formula, space group, system, theory, remark, result, measured
BiSbSe₃, R3m, "two-dimensional (2D) nanosheet, 1L", rev-vdW-DF2, -, E_f -0.24 eV/atom, -
BiSb, R3m, "(11-20) surface, 11.1 Å film", DFT (PBEsol), doubtful: the gap is so narrow that the bands may be crossed or inverted, calculated minimum direct band gap 0.271 eV, -
open-framework Si (Si24), Cmcm, -, PBE0@PBE, -, calculated minimum direct band gap 1.759 eV, "smallest direct gap = 1.51 eV (single crystal, optical absorption)"
Ta, Im3̄m, -, DFT (PBE), -, cell volume per atom 18.2 Å^3/atom, volume = 18.06 Å³/atom (diffraction)
MoReS₅SeW, -, two-dimensional (2D) nanosheet, WC, doubtful, electronic DOS in a window of about ±0.4 eV centered on the Fermi energy 0.456 states/eV per atom, -
ordered GeS₀.₅Te₀.₅, Cm, "neutral point defect V_{Ge} (site 1 of 2), supercell size: 36 atoms, reference: pure elements", DFT (PBE), doubtful: it includes the strain energy of another functional's geometry, formation enthalpy 0.30 eV, -
CaCrO₆ReSr, F4̄3m, -, PW91, doubtful: it includes the strain energy of another functional's geometry, alloy formation enthalpy from the Fm3̄m parent compounds Sr₂CrReO₆ and Ca₂CrReO₆ 2.544 meV/atom, -
Sn2Ge2Te3Se, Cm, -, DFT (r2SCAN), doubtful, electron effective mass 0.24 m_e, -
ordered Sn₀.₅Ge₀.₂₅Si₀.₂₅, R3m, "point defect Sb_{Sn} (next to 1 Ge and 3 Si), 6.25% Sb doping", DFT (r2SCAN), -, electronic DOS in a window of about ±0.4 eV centered on the Fermi energy 0.178 states/eV per atom, -
MnGa2S4, I-4, "Zn substituting for Ga (site 2 of 2), 25% Zn", DFT (PBE), -, total spin magnetic moment of the cell 9 μ_B; largest local spin magnetic moment μ_spin 3.869 μ_B, -
AlMo₃, Immm, -, DFT (PBE), -, E_f -0.10 eV/atom, -
ordered GaAl₀.₂₅In₀.₇₅O₃, R3, -, MACE-MPA-0 (machine-learned potential), -, modulus of rigidity (Hill average) 74.86 GPa; aggregate Young's modulus Y (VRH) 197.0 GPa; highest phonon frequency at q = 0 for the cell used in the calculation 634.5 1/cm; alloy formation enthalpy from the R3̄ parent compounds GaAlO₃ and GaInO₃ 25.37 meV/atom; Poisson's ratio (Voigt–Reuss–Hill average) 0.316; longitudinal sound speed in the polycrystalline material 6.604 km s⁻¹, -
AgCo, P6̄m2, -, RPBE, -, electronic DOS in a window of about ±0.2 eV centered on the Fermi energy 0.994 states/eV per atom; ⟨v_F⟩ 3.422 10⁵ m/s; spin polarisation of the electronic states near the Fermi level -71.27 %; largest local spin magnetic moment μ_spin 1.860 μ_B, -
AuGa, -, "(001)-oriented film, approximately 9 Å thick, with La on the outermost Ga sites", DFT (r2SCAN), -, work function 3.57 eV, -
Al₄CuRu, I422, "point defect Ga_{Al}, 1 out of 16", DFT (PBEsol), -, electronic DOS in a window of about ±0.4 eV centered on the Fermi energy 0.490 states/eV per atom, -
Sn3GeSi2N8, Pm, "neutral N vacancy (site 3 of 8), 28-atom cell", DFT (PBE), "doubtful: the moment doesn't fit the electron count, so bands are partly filled on this k-mesh", total spin magnetic moment of the cell 0.838 μ_B; largest local spin magnetic moment μ_spin 0.153 μ_B, -